Simulation summary

Within DFT-PBE, O substituting for P (next to 2 Al and 2 Ga) in InGa2AlP4 (P-4m2) (1-in-16 replacement) is found to have a substitution energy of -1.02 eV.
A 2D sheet of tungsten disulfide (WS2) (P63/mmc) (layer number N = 1) was studied in PBE+D3(BJ), where its formation energy equals -0.85 eV/atom.
NiAg (Pm-3m) was studied in DFT-PBE, where its mean Fermi velocity equals 2.278 10⁵ m/s and its largest spin moment on one atom equals 0.212 μB.
Within HSE06@PBE, a 2D sheet of ZnGeBr6 (R3) (3-layer-thick film) (remark: doubtful) is found to have an ionization potential of 7.76 eV.
Within DFT-PBE, Ni substituting for Fe in SrFeCO2 (P4/mmm) (1-in-6 replacement) is found to have a density of states within about 0.4 eV of the Fermi level of 0.395 states/eV per atom, a spin polarisation near the Fermi level of -11.99 %, a net spin moment of the cell of 6.806 μB and a largest spin moment on one atom of 2.014 μB.
A neutral Fe vacancy in FeTi (Pm-3m) (supercell size: 32 atoms) was studied in DFT-r2SCAN, where its density of states within about 0.4 eV of the Fermi level equals 0.286 states/eV per atom.
Within RPBE, a (010) slab of YTaSi2 (Pmc21) (10.6 Å thick film) is found to have a work function of 3.11 eV.
Al substituting for Cd in HCdOCl (P63mc) (1 in 8) was studied in DFT-PBEsol, where its lattice constant a equals 3.633 Å, its lattice constant c equals 10.25 Å, its mean distance from the doped site to its 3 nearest neighbours equals 1.887 Å and its change in volume per atom equals -1.285 %.
Within DFT (LDA), a (010) slab of brookite (titanium dioxide) (9.2 Å thick film) is found to have an ionization potential of 8.22 eV. In experiments on TiO2 (anatase, I41/amd), the ionisation energy is 7.3 eV (valence band maximum relative to vacuum).
A neutral Ga vacancy (site 3 of 3) in Ga3Al3P5As (P3m1) (36-atom cell) was studied in DFT (LDA) (remark: doubtful), where its net spin moment of the cell equals 0.000 μB and its largest spin moment on one atom equals 0.000 μB.
A neutral N vacancy in Ta6CN2 (P-31m) (supercell size: 27 atoms) was studied in DFT-r2SCAN, where its density of states within about 0.4 eV of the Fermi level equals 0.428 states/eV per atom.
Within DFT (LDA), ScSb3Se2Te4 (Pm) is found to have a hole mass (harmonic mean over directions) of 0.133 m_e.
The (100) surface of HfWO4 (Pmn21) (9.1 Å film) was studied in DFT-r2SCAN, where its electron affinity equals 2.75 eV.
Within DFT-PBE, the (100) surface of RuCS (Pmn21) (7.1 Å film) is found to have a surface energy of 0.83 J/m2.
Within DFT-PBEsol, the (001) surface of TiGeSi (C2/c) (10.9 Å film) (remark: doubtful: it includes the strain energy of another functional's geometry) is found to have a surface energy of 1.96 J/m2.
Within GFN1-xTB (tight binding), a neutral Se-on-S antisite (site 3 of 3) in a sheet of W2S3Se (36-atom cell) is found to have a calculated widest gap near the Fermi level of 2.151 eV and a calculated gap between filled and empty levels of 2.151 eV.
A neutral Al vacancy (next to 1 Al and 3 Se) in Al2SeS (P-6m2) (32-atom cell) was studied in PBE+D3(BJ) (remark: doubtful: the moment doesn't fit the electron count, so bands are partly filled on this k-mesh), where its net spin moment of the cell equals 0.556 μB and its largest spin moment on one atom equals 0.031 μB.
A 2D sheet of Cr2SOBr2 was studied in rev-vdW-DF2 (remark: doubtful), where its electron affinity equals 5.44 eV.
Within DFT-r2SCAN, a (001) slab of WRuO4 (P-421m) (17.0 Å thick film) is found to have an ionization potential of 5.74 eV.
Zr substituting for In (site 1 of 2) in defect chalcopyrite HgIn2Te4 (I-4) (25% Zr) was studied in DFT (LDA), where its calculated widest gap near the Fermi level equals 0.567 eV and its calculated gap between filled and empty levels equals 0.000 eV. As measured, undoped HgIn2Te4 (defect chalcopyrite, I-4) has a band gap of 0.86 eV (298 K, structure assignment uncertain).
Within DFT-r2SCAN, TiCu (Pnma) is found to have a calculated band gap of 0.00 eV.
A (010) slab of ordered Sn0.5Ge0.5N (Ima2) (11.5 Å thick film) was studied in HSE06@PBE, where its ionization potential equals 4.77 eV.
La2ScAlO6 (R-3) was studied in r²SCAN0 (remark: doubtful: it includes the strain energy of another functional's geometry), where its energy of mixing from LaAlO3 and LaScO3 in the R-3c structure equals 11.21 meV/atom.
Within DFT-PBEsol, Cu2FI (P3m1) (remark: doubtful) is found to have a density of states within about 0.4 eV of the Fermi level of 0.108 states/eV per atom.
paraguanajuatite (bismuth selenide) was studied in PBEsol+D3, where its volume equals 27.1 Å³/atom. In experiments on it, the volume is 28.38 Å³/atom (diffraction).
Within PBE+D2, a sheet of alpha-SnO (P4/nmm) (5 layers) is found to have a calculated band gap of 0.17 eV. Experimentally, SnO (P4/nmm) has an optical gap of 4.2 eV (nanostructure, 1 layer, electron energy-loss onset).
Nb substituting for Sn in ordered Sn0.2Si0.8C (P3m1) (1-in-4 replacement) was studied in PET-MAD-S 1.6 (machine-learned potential), where its substitution energy equals -1.73 eV.
Within MACE-MPA-0 (machine-learned potential), PdPtSe2S2 (P-1) (remark: doubtful: it relaxed to a cell whose proportions differ from the given one's by over 8%) is found to have a volume of 24.7 Å³/atom.
Mo substituting for vanadium in V2N3 (P-3m1) (1-in-14 replacement) was studied in DFT-r2SCAN, where its density of states within about 0.4 eV of the Fermi level equals 0.453 states/eV per atom.
CoNiGe2Si2 (R3m) was studied in DFT-r2SCAN, where its density of states within about 0.2 eV of the Fermi level equals 0.181 states/eV per atom.
Within HSE06@PBE, S substituting for Se (next to 3 Hf) in HfSnSe4 (P-3m1) (1-in-16 replacement) is found to have a calculated widest gap near the Fermi level of 0.998 eV and a calculated gap between filled and empty levels of 0.998 eV.
TiNbCN (I-4m2) was studied in DFT-PBEsol, where its volume equals 10.2 Å³/atom.